Computed values

Formula & Symmetry & System & observed & Theory & Remark & Result \\
\hline
orthorhombic La3Y3Mg2InAl3 & Imm2, #44 & - & - & PET-OMat-S (machine-learned potential) & - & incompressibility 47 GPa \\
tetragonal CaMgS2 & P4/mmm, #123 & - & - & r²SCAN+D4 & - & E_form -2.0 eV per atom \\
tetragonal Ga2AlP3 & I-4m2, #119 & +0.75% biaxial strain in the (001) plane & - & DFT (PBEsol) & - & E(ε) − E(0) 0.879 meV per atom; average of the two in-plane principal stresses (tension taken as positive) 0.997 GPa \\
orthorhombic InGaS2 & Pmn21, #31 & -0.8% uniaxial strain along [010] & - & r²SCAN0 & - & computed VBM–CBM gap 3.7 eV \\
triclinic Ba3As2P4N8O6 & P-1, #2 & -1.2% uniaxial strain along [001] & - & DFT (PBEsol) & without LO-TO splitting & highest optical phonon frequency at Γ 1151 1/cm \\
trigonal MgZnInSn & P3m1, #156 & - & - & DFT (PBEsol) & - & mean ρ0 × λ over crystal directions 11.85 10⁻¹⁶ Ω m²; product of resistivity and electron mean free path in the ab plane 13.29 10⁻¹⁶ Ω m²; ρ0λ along c 9.729 10⁻¹⁶ Ω m²; ν (Hill average) 0.361; aggregate compressional wave velocity VP 3.342 km s⁻¹; S-wave velocity of the polycrystalline material 1.557 km s⁻¹ \\
monoclinic CsGaSe2 & C2/c, #15 & - & - & optB86b-vdW & - & effective mass of electrons 0.27 m_0 \\
Mg2HgZn2Se5 & I-4m2 & - & - & r²SCAN+D4+SOC & - & atomic volume 25 Å³ per atom \\
rhombohedral Al4P2AsSb & R3m, #160 & at 8 GPa & - & hybrid DFT (HSE06) & - & computed lowest direct bandgap 1.552 eV \\
GaAl3BAs5 & R3m & +1.5% biaxial strain in the (0001) plane, other dimensions held & - & r²SCAN+SOC & - & computed VBM–CBM gap 0.3 eV \\
antiperovskite tetracobalt nitride & - & +1.6% biaxial strain in the (001) plane & - & DFT (r2SCAN) & - & lowest zone-centre optic mode frequency (negative when imaginary) 120.1 1/cm \\
rhombohedral Na5Al2 & R-3m, #166 & - & - & DFT (r2SCAN) & - & average DOS within approximately ±0.2 eV of the Fermi level 0.456 states/eV per atom \\
Sb2S3 & R-3m & - & Sb2S3 (Pnma): volume 24.30 Å³/atom (diffraction) & HSE06+D3 & - & atomic volume 24 Å³ per atom \\
KTaO3 & Pm-3m & +5.4% shear strain between [001] and [110] & unstrained KTaO3 (Pm-3m): electronic permittivity 4.3 (single crystal, infrared reflectivity), refractive index 2.216 (single crystal) & DFT (r2SCAN) & - & one-third of the trace of the high-frequency dielectric tensor 4.931; static refractive index n(0) averaged over directions 2.220 \\
trigonal AlBP2 & P3m1, #156 & at 6 GPa & - & DFT (PBEsol) & without LO-TO splitting & highest optical phonon frequency at Γ 724 1/cm \\
tetragonal lanthanum oxybromide & P4/nmm, #129 & at 1.5 GPa & - & DFT (r2SCAN) & - & volumetric strain -3.577 % \\
TiNb2 & I4/mmm & - & - & AM05 & - & average DOS within approximately ±0.2 eV of the Fermi level 1.787 states/eV per atom; average band velocity magnitude at EF 3.278 10⁵ m/s \\
orthorhombic Nb2Sn & Cmmm, #65 & - & - & DFT (PBEsol) & - & θD from elastic constants 332.6 K \\
tetragonal WIr5Al4 & P4/mmm, #123 & - & - & PET-OMAD-S (machine-learned potential) & - & E_form -0.8 eV per atom \\
tetragonal In4SbPBi2 & I-4, #82 & +3% biaxial strain in the (001) plane & - & vdW-DF3-opt2 & without LO-TO splitting & highest optical phonon frequency at Γ 266 1/cm \\
BaZn & Pm-3m & - & - & mBEEF & - & average DOS within approximately ±0.2 eV of the Fermi level 0.792 states/eV per atom; average band velocity magnitude at EF 5.978 10⁵ m/s \\
PtAlPb & F-43m & - & - & hybrid DFT (HSE06) & without LO-TO splitting & highest optical phonon frequency at Γ 191 1/cm \\
orthorhombic AlSn3Cu2 & Fmm2, #42 & -2.4% uniaxial strain along [010] & - & BEEF-vdW & - & atomic volume 20 Å³ per atom \\
tetragonal In3Al2P5 & I-4m2, #119 & +1% biaxial strain in the (001) plane & - & DFT (r2SCAN) & - & εs 11 \\